Simulation summary

| compound | symmetry | system | functional | remark | result | experiment |
|---|---|---|---|---|---|---|
| AuIn8 | I4/mmm | - | WC | - | density of states within about 0.2 eV of the Fermi energy 0.424 states/eV per atom | - |
| CsCl-type RuSi | - | W dopant on a Si site, 1/16 substitution | DFT-PBEsol | - | density of states within about 0.4 eV of the Fermi energy 0.408 states/eV per atom | - |
| O8Sn7Zn | Amm2 | - | RS-DDH | - | theoretical largest gap near EF 1.335 eV; theoretical occupied-unoccupied gap 1.335 eV | - |
| Sc4Ga3Ge | Pmm2 | - | HISS | - | density of states within about 0.4 eV of the Fermi energy 0.513 states/eV per atom | - |
| Hg3Se4Te4Zn5 | Cm | - | DFT-PBEsol | - | volume per atom 27.5 Å3/atom | - |
| wolframite-type InVO4 | P2/c | Ru substituting for In, 1 in 8 | GW (G₀W₀@r2SCAN) | doubtful | theoretical largest gap near EF 1.154 eV | - |
| GeYZr | P4/nmm | - | PET-MAD-S 1.6 (machine-learned potential) | - | formation energy -0.84 eV per atom | - |
| Co2Mo | Cmcm | - | DFT-HSE06 | - | density of states within about 0.2 eV of the Fermi energy 0.592 states/eV per atom | - |
| (0 1 0)-oriented MgSnSr surface | Pnma | thickness t = 9.7 Å | mBEEF | - | theoretical lowest direct band-gap energy E_dir 0.256 eV | - |
| Ni2Sn3 | - | thin film exposing the (0001) face, ~11 Å thick, outermost Ni replaced by Co | DFT-PBEsol | doubtful | total magnetic moment per atom 0.13 μB/atom | - |
| CaCo3O12V4 | Im-3 | - | DFT-r2SCAN | - | a 7.314 Å | a = 7.343 Å |
| BaBi2O6 | Fddd | - | DFT-PBEsol | - | reciprocal of the direction-averaged inverse hole effective mass 2.045 m₀ | - |
| GaY3Zn2 | P-3m1 | neutral vacancy on the Ga sublattice, 36 atoms/cell | DFT-PBEsol | - | average outward movement of the atoms coordinating the defect site -0.023 Å; maximum atomic displacement in the host lattice 0.031 Å | - |
| (1 1 0)-oriented AgHfZr surface | P4/mmm | thickness t = 9.0 Å | MS-B86bl | - | work function φ 3.58 eV | - |
| CaFO | C2/m | N dopant on an O site, 25% N doping | DFT-HSE06 | - | theoretical largest gap near EF 2.342 eV; theoretical occupied-unoccupied gap 2.342 eV; total magnetization of the cell 1 Bohr magnetons; highest spin magnetic moment among all atomic sites 0.379 Bohr magnetons | - |
| AlMg2Pd5 | Pbam | - | EAM (force field) | doubtful: it relaxed to a cell whose proportions differ from the given one's by over 8% | G_VRH 30.65 GPa; Young's modulus (Voigt–Reuss–Hill average) 84.92 GPa; polycrystalline Poisson's ratio ν (Hill average) 0.385; vL (polycrystal) 4.609 km/s; S-wave velocity of the polycrystalline material 1.990 km/s; θD from the mean sound velocity 264.0 K | - |